Computed values

crystal, space group, functional, result, expt.
orthorhombic SrFe2OS2, "Pmmn, orthorhombic", r2SCAN, maximum local magnetic moment 2.92 μB; saturation magnetization 0.00 T; magnetic energy difference ΔE = E_other − EFM (lowest-energy other order) -78 meV per magnetic atom, "ordered moment 3.31 μB (for Fe, 10 K, neutron powder diffraction)"
rock-salt rubidium iodide, -, HSEsol, heat of formation -1.6 eV per atom, formation enthalpy -79 kcal/mol (298 K)
VNi3, I4/mmm, r2SCAN, bulk modulus B0 235 GPa, -
orthorhombic BaSrHf2O6, "Imm2, orthorhombic", HSE06, computed minimum vertical gap between the valence and conduction bands 5.58 eV, -